Computed values

ilmenite-type lithium metaniobate was studied in evGW0@r2SCAN, where its theoretical largest Eg near the Fermi energy equals 6.316 eV and its theoretical occupied-unoccupied gap equals 6.316 eV. Experiment gives LiNbO3 (R3c) a band gap of 3.88 eV (UV absorption edge).
The (010) facet of Ba2AuN2 [C2/c, no. 15] (film 8.5 angstroms in thickness) was studied in r2SCAN+D4, where its valence band maximum below the vacuum level equals 1.78 eV.